ThTe2I2 (C2/m): theory against experiment

Volume. Experiment gives 39.44 Å³/atom (diffraction). Calculations give 40.1 Å³/atom with r2SCAN+rVV10, 40.98 Å³/atom with r2SCAN+D4, 40.43 Å³/atom with r2SCAN+D3(BJ), 39.51 Å³/atom with rev-vdW-DF2, 40.32 Å³/atom with rVV10, 39.02 Å³/atom with vdW-DF3-opt2, 38.43 Å³/atom with PET-OMat-S+D3(BJ) (machine-learned potential) and 41.34 Å³/atom with PET-MAD-S 1.6+D3(BJ) (machine-learned potential).